Simulation summary

| Compound | Symmetry | System | Functional | Remark | Result | measured |
|---|---|---|---|---|---|---|
| Ho₃NiBi₃ | I4̄m2, #119 | - | r2SCAN meta-GGA | 4f moments left out | net spin moment 0.00 μB per atom | - |
| SrCa₂Sb₂ | Pnma, #62 | - | r2SCAN meta-GGA | - | net spin moment 0.00 μB per atom | - |
| NbPSe | Immm, #71 | (011) surface plane | r²SCAN+rVV10 | - | surface energy σ 0.62 J/m^2 | - |
| KLi3Nb4O8 | P-3m1 | - | r2SCAN meta-GGA | - | formation energy per atom -2.53 eV/atom | - |
| O3-NaScO₂ | - | - | r²SCAN, at 300 K with vibrations | - | vibrationally corrected r²SCAN volume at room temperature 11.84 Å3/atom | volume = 11.77 Å³/atom (diffraction) |
| WSe2: monolayer WSe2 with 1 Au, 1 F and 2 W added, and 3 Se removed, structure 010aa9 | - | - | Our DFT code (PBEsol) | - | energy change from the start -4.85 eV | - |
| TlCaI₃ | Cmcm, #63 | - | r²SCAN+rVV10 | - | ρ 4.27 g/cm3; energy relative to the most stable decomposition products 344 meV/atom; cohesive energy 2.85 eV/atom | - |
| LiBeP | P4/nmm, #129 | - | r2SCAN meta-GGA | - | formation energy per atom -0.67 eV/atom | - |
| RuAl with 6% Au substituted for Ru | - | - | Our DFT code (PBE) | - | γ_APB (glide plane) 930 mJ/m²; energy per unit area of an APB on the cross-slip plane 1162 mJ/m²; solute-induced Δa/a₀ 0.495 % | - |
| Chevrel-phase YMo₆Se₈ | - | - | r2SCAN meta-GGA | - | computed band-gap energy 0.00 eV | band gap = 0 eV (a metal, no gap) |
| zinc-blende CdTe | F-43m | - | DFT (PBE) | - | atomic volume 36.2 Å3/atom | volume = 34.01 Å³/atom (diffraction) |
| SnAs₂O₇ | C2/c, #15 | - | r²SCAN+rVV10 | - | atomic volume 14.5 Å3/atom | - |
| TiSi₂N₄ | P6₃/mmc, #194 | without spin polarization | r²SCAN+rVV10 | - | computed direct gap E_g^dir 1.85 eV | - |
| SnSe grown at 450 °C (anion share 1) with Li at a doping level of 10^17.5 cm⁻³ | - | - | Our DFT code (r²SCAN) | - | log10 hole carrier concentration (cm-3) 19.88; log₁₀(compensating charge density/cm⁻³) 12.87; supersaturation Δμ -0.391 eV | - |
| Li2Pt | P6/mmm | (10-10) surface | r2SCAN meta-GGA | - | surface energy σ 0.79 J/m^2 | - |
| GdYCu4 | Imm2 | interstitial H | r2SCAN meta-GGA | - | H–host binding energy for a single guest atom 0.20 eV; ΔV_rel(H_i) 1.8 Å3; change in the cell's net magnetic moment due to a single hydrogen interstitial 0.05 μ_B | - |
| 0.95 µm of AlGaAs2, doped to 1e15 cm⁻³ | - | - | DFT (PBEsol) | - | excess energy over the binary phases 4.4 meV/atom | - |
| TlCdAsS₃ | Cmce, #64 | - | HSE06 hybrid DFT | - | computed band-gap energy 2.39 eV | - |
| Li₅AgO₃ | C2/m, #12 | compare: mixture | RPBE | - | GGA-RPBE atomic volume 10.61 Å3/atom; E_form (GGA-RPBE) -1.434 eV/atom | - |
| CsCl-type lithium aluminide | - | (310) surface plane | r²SCAN+rVV10 | - | surface energy σ 0.91 J/m^2 | - |
| CdTe, doped with 10^16.5 cm⁻³ P, grown at 450 °C with anion share 1 | - | - | VASP (PBEsol with hybrid band edges) | - | log10 hole carrier concentration (cm-3) 16.46; acceptor depth 0.0498 eV; log₁₀(compensating charge density/cm⁻³) 14.93; supersaturation Δμ 0.501 eV | - |
| K₂TeS₂ | Cmc2₁, #36 | - | r²SCAN+rVV10 | - | formation energy per atom -0.98 eV/atom | - |
| ZnTe, doped with 10^16 cm⁻³ As, grown at 1000 °C with anion share 0.3 and 10^−1 bar of hydrogen, annealed at 500 °C | - | - | VASP (PBEsol) | in holes, at the solubility limit | log₁₀(doping limit/cm⁻³) 20.43 | - |
| ReCo3Si4 | R3 | - | r2SCAN meta-GGA | - | atomic volume 11.7 Å3/atom | - |